Calculated properties

| Formula | Symmetry | System | Theory | Remark | Result | experimental value |
|---|---|---|---|---|---|---|
| In6Te7Se | R3m, no. 160 | pair in the far arrangement | SevenNet-0 (machine-learned potential) | doubtful: it includes the strain energy of another functional's geometry | pairwise interaction energy ΔE_int (positive = repulsive) -0.026 eV | - |
| In2Pt | Fm-3m, no. 225 | Zn_In, 1 out of 16 | r2SCAN | - | substitution energy E_sub 0.47 eV | - |
| HfSe2 | - | ultrathin sheet, biaxial strain ε∥ = -0.8% | r2SCAN+rVV10 | - | EA 5.00 eV | - |
| Ge3C | P3m1 | - | PBE | - | average DOS within approximately ±0.4 eV of the Fermi level 0.203 states/eV per atom | - |
| rock-salt BaSe | - | (110) slab, 13.9-Å-thick slab | PBE | doubtful: it includes the strain energy of another functional's geometry | surface energy γ 0.59 J m-2 | - |
| Hf2ZrCN2 | P3m1 | neutral Hf-on-Zr antisite, 24-atom cell, from the pure elements | PET-OMat-S (machine-learned potential) | - | formation energy -0.04 eV | - |
| NbMo2WTe8 | Pm | - | LDA | doubtful: it includes the strain energy of another functional's geometry | enthalpy of mixing ΔH_mix from the Pm end members NbW3Te8 and NbMo3Te8 -0.500 meV atom⁻¹ | - |
| ZrHfO4 | C2/m, no. 12 | ultrathin sheet, number of layers: 2 | rev-vdW-DF2 | - | EA 3.74 eV | - |
| Al4YN5 | C2/m, no. 12 | (100) slab, 4.3-Å-thick slab | r2SCAN | - | vacuum work function 5.13 eV | - |
| NaHg | Cmcm | - | PBE | - | E_f -0.26 eV per atom | formation enthalpy -43 kJ/mol (298 K) |
| L1₂-ordered Pt3Ag | - | - | r2SCAN | doubtful: it includes the strain energy of another functional's geometry | mixing enthalpy (reference states: Ag and Pt, both in space group Fm-3m) 2.186 meV atom⁻¹ | - |
| La | - | (10-10) surface slab, roughly 10 Å in thickness, outermost La sites occupied by Li | PBEsol | - | vacuum work function 3.23 eV | - |
| HfGeSi4N8 | I-4 | - | PET-MAD-S 1.6 (machine-learned potential) | - | elastic-constant Debye temperature TD 619.8 K | - |
| Ag | Fm-3m, no. 225 | (311) slab, 12.5-Å-thick slab | BLYP | - | vacuum work function 3.86 eV | Ag (Fm-3m): work function 4.64 eV |
| ZnMgO2 | P3m1, no. 156 | Cu_Zn (site 1 of 2), 1 out of 8 | PBE+D3(BJ) | - | total spin magnetic moment of the cell 1 μ_B; highest spin moment of any atom 0.559 μ_B | - |
| Ge3Si2C3 | P3m1, no. 156 | (11-20) slab, 4.9-Å-thick slab | PET-OMat-S (machine-learned potential) | - | surface energy γ 1.03 J m-2 | - |
| Sn2SSe3 | P2/m, no. 10 | P_S, 1 out of 4 | PET-OMat-S+D3(BJ) (machine-learned potential) | doubtful: it relaxed to a cell whose proportions differ from the given one's by over 8% | substitution energy E_sub 1.71 eV | - |
| SiO2 | - | (0001) surface slab, thickness ≈ 7 Å | PBE0@PBE | - | computed direct gap Eg,dir 6.234 eV | - |
| NbTaO5 | Pm, no. 6 | - | PBEsol | - | mean atomic volume 13.7 Å³ per atom | - |
| SnSiGe2 | Pm, no. 6 | As_Ge (site 2 of 6), x_As = 8.33% | PBE | - | cell parameter a 7.277 Å; cell length b 4.200 Å; lattice parameter c 10.20 Å; average distance from the dopant site to its 4 nearest neighbors 2.597 Å; per-atom volume change ΔV/V0 0.725 % | - |
| PtZrSi2 | Pmma, no. 51 | - | PBE | - | average DOS within approximately ±0.4 eV of the Fermi level 0.512 states/eV per atom | - |
| CsRbLu2Se4 | C2/m | (010) surface, 10.4 Å film | PBE | - | mean nearest-neighbour (NN) spacing 2.941 Å; z_max − z_min of the slab's atomic positions 9.713 Å; separation of the closest pair of atoms 2.665 Å | - |
| SiGe3 | Imm2 | (010) surface, 19.6 Å film, hydrogen-capped | LDA | - | EA 4.05 eV | - |
| La4As3N | Pm-3m, no. 221 | - | PBE | doubtful: the cell and its end members may not have kept one structure | enthalpy of mixing ΔH_mix from the Fm-3m end members LaN and LaAs 237.9 meV atom⁻¹ | - |
| Ni3Hf | P6_3/mmc, no. 194 | Ta_Hf, 1 out of 6 | r2SCAN | doubtful: it includes the strain energy of another functional's geometry | substitution energy E_sub 0.73 eV | - |
| ZnGeN2 | P2_1/c, no. 14 | (010) slab, 12.7-Å-thick slab | HSE06@PBE | - | valence band maximum below the vacuum level 6.83 eV | - |
| CaZnBiF | P4/nmm | neutral Ca-on-Zn antisite, 32-atom cell | r2SCAN0 | - | computed widest DOS gap near the Fermi level EF 1.774 eV; computed HOMO-LUMO gap 1.774 eV | - |
| tetragonal Mn2Sb | P4/nmm, no. 129 | - | PBEsol | not the ground state | average DOS within approximately ±0.4 eV of the Fermi level 1.078 states/eV per atom; DOS spin polarization near EF -4.47 %; highest spin moment of any atom 2.859 μ_B | ordered moment 2.13 μB (single crystal, for Mn, single-crystal neutron diffraction extrapolated to 0 K) |
| HfSTe | - | sheet, under +2% of biaxial strain in its plane | PBE | - | EA 4.60 eV | - |
| NbTa2Ge4Si2 | - | (001) surface slab, approximately 13 Å thick, indexed in the ordered unit cell, with V on the outermost Ge sites | r2SCAN | doubtful | vacuum work function 4.30 eV | - |
| SiCO4 | - | (010) film, about 8 Å thick (on the ordered crystal's own axes), with Te for the outermost O | MS2 | - | EA 3.63 eV | - |
| Li6TeO6 | R-3, no. 148 | (10-11) slab, 10.0-Å-thick slab | HSE06@PBE | - | computed direct gap Eg,dir 4.386 eV | - |